DFT results

formula & space group & system & method & remark & ω_max(Γ) [cm^-1] & experimental value \\
\hline
Zn2SrP2 & P-3m1, trigonal & shear strain of +1.5% between the [11-20] and [0001] directions & PBEsol & without LO-TO splitting & 298 & Zn2SrP2 (P-3m1): highest zone-centre phonon = 313 cm⁻¹ (film, Raman) \\
GaInNSb & P3m1, trigonal & - & PET-OMat-S (machine-learned potential) & without LO-TO splitting & 496 & - \\
Ni6CoFe & R-3m, rhombohedral & - & MEAM (force field) & without LO-TO splitting & 302 & - \\
TaZrN2 & P-3m1, trigonal & - & r2SCAN & without LO-TO splitting & 482 & - \\